Computed values

LDA run on TaVO5 (P21/m), (010) surface, 3.7 Å film finished: EA = 5.40 eV
HSE06@PBE run on CaZn2As2 (P-3m1) finished: calculated E_g^dir = 1.083 eV
HSE03 run on GeBi2Te4 (R-3m), isolated sheet, N = 2 layers finished: calculated E_g^dir = 0.866 eV; vs measured: bulk GeBi2Te4 (trigonal, R-3m): band gap 0.19 eV
PBE+D3(BJ) run on Ga2SeS (P-3m1), isolated sheet, N = 2 layers finished: EA = 3.75 eV
PBE run on B1 scandium nitride, Ta-on-Sc substitution, 1/16 substitution finished: a-axis length = 4.496 Å, average of the 6 shortest interatomic distances from the doping site = 2.167 Å, relative change in volume per atom = -0.984 %
LDA run on BiSbSe2Br2 (P21/m), S substituting for Se (next to 3 Sb), 1 in 8 (remark: doubtful: it includes the strain energy of another functional's geometry) finished: ΔE_sub = -0.22 eV
LDA run on Pt2Pd2GeSi (Cm) finished: DOS near E_F (about ±0.4 eV) = 0.301 states/eV per atom
r²SCAN run on (11-20)-oriented In2Ga2PAs3 surface (R3m), 6.1-Å-thick slab finished: IP = 5.22 eV
PBEsol run on (001)-oriented Sc2AlN3 surface (Immm), 9.2-Å-thick slab finished: EA = 2.49 eV
LDA run on silicon (Si), substitutional Bi impurity, 1/32 substitution finished: calculated gap between the highest occupied and lowest unoccupied levels = 0.000 eV
PBEsol run on IrCuAl4 (I422), neutral missing Ir atom, supercell size: 24 atoms finished: DOS near E_F (about ±0.4 eV) = 0.388 states/eV per atom
SevenNet-l3i5 (machine-learned potential) run on ThSiS (I4/mmm), O-on-S substitution, 1/10 substitution finished: ΔE_sub = -1.18 eV
LDA run on willemite-II silicon nitride (I-43d), neutral missing N atom, supercell size: 28 atoms finished: net spin magnetization integrated over the cell = 1 μB, largest local magnetic moment (spin contribution) = 0.045 μB
r²SCAN run on half-Heusler ScNiSb, neutral Sc self-interstitial, supercell size: 24 atoms finished: largest host-atom relaxation distance = 0.185 Å
PBE run on Cd2Hg2SeTe3 (R3m), Sb-on-Hg substitution (next to 4 Te), 1/8 substitution finished: ΔE_sub = 1.10 eV
revPBE run on TiMoTe3Se, isolated sheet finished: electron work function = 4.62 eV
PBEsol run on Ba2Sn (Pnma), Cd-on-Sn substitution, 1/8 substitution finished: a-axis length = 8.218 Å, b = 5.652 Å, lattice parameter c = 10.62 Å, average of the 9 shortest interatomic distances from the doping site = 3.705 Å, relative change in volume per atom = -1.098 %
PW91 run on LaYO3 (P3m1) finished: calculated maximum gap around the Fermi energy = 4.048 eV, calculated gap between the highest occupied and lowest unoccupied levels = 4.048 eV
rev-vdW-DF2 run on germanium carbide (GeC) (P63/mmc), isolated sheet, N = 5 layers finished: EA = 4.56 eV
rev-vdW-DF2 run on SnBiSbTe4 (R3m), Pb-on-Bi substitution, 1/4 substitution finished: ΔE_sub = -0.07 eV
PBEsol run on TaNb3C4 (P-6m2), Sb-on-Nb substitution (site 2 of 2), 1/12 substitution finished: a-axis length = 3.685 Å, lattice parameter c = 8.887 Å, average of the 5 shortest interatomic distances from the doping site = 2.195 Å, relative change in volume per atom = 1.248 %
r²SCAN run on A15 Nb3Ga (Pm-3n), neutral Ga vacancy, 32-atom cell, Nb-rich finished: defect formation enthalpy ΔH_f = 3.10 eV
PBEsol run on manganese phosphide (MnP) (Pnma) finished: a-axis length = 5.248 Å, b = 2.900 Å, lattice parameter c = 5.820 Å, D_calc = 6.443 g/cm3, mean distance to the closest neighbouring atom = 2.238 Å, shortest interatomic distance = 2.238 Å; vs measured: a = 5.916 Å (orthorhombic, distorted NiAs type (Pbnm setting), single crystal, Pbnm setting, on the paper's own axes), density 5.71 g/cm³
r²SCAN run on Sc2InN3 (P-3m1), (10-10) surface, 5.6 Å film finished: electron work function = 2.82 eV
PBE run on (110)-oriented L10 MnGa surface, 11.5-Å-thick slab finished: mean distance to the closest neighbouring atom = 2.629 Å, slab thickness between the outermost nuclei = 10.00 Å, shortest interatomic distance = 2.607 Å
PBE+D3(BJ) run on HfZrS3Se (P3m1), neutral Zr self-interstitial, supercell size: 24 atoms finished: calculated gap between the highest occupied and lowest unoccupied levels = 0.000 eV
r²SCAN run on Al4As3Sb (Pmm2) finished: m_e* = 0.25 mₑ
PBE run on (11-20)-oriented HfTiN2 surface (P-6m2), 4.5-Å-thick slab (remark: doubtful: it includes the strain energy of another functional's geometry) finished: surface energy per unit area = 2.67 J m-2
PBE run on (010)-oriented Hg3Se2Te surface (Imm2), 6.8-Å-thick slab finished: calculated E_g^dir = 0.503 eV
PBEsol run on GeSi2N4 (I-42d), neutral missing Si atom, supercell size: 28 atoms finished: net spin magnetization integrated over the cell = 4 μB, largest local magnetic moment (spin contribution) = 0.465 μB
r²SCAN run on Li2CuP (P63/mmc), Mg-on-Li substitution, 1/16 substitution finished: a-axis length = 4.008 Å, lattice parameter c = 7.731 Å, average of the 11 shortest interatomic distances from the doping site = 2.694 Å, relative change in volume per atom = 0.617 %
LDA run on CuMnSb (I-4m2) finished: DOS near E_F (about ±0.4 eV) = 0.481 states/eV per atom, largest local magnetic moment (spin contribution) = 3.978 μB; vs measured: CuMnSb (cubic, F-43m): ordered moment 3.9 μB (for Mn, 4.2 K)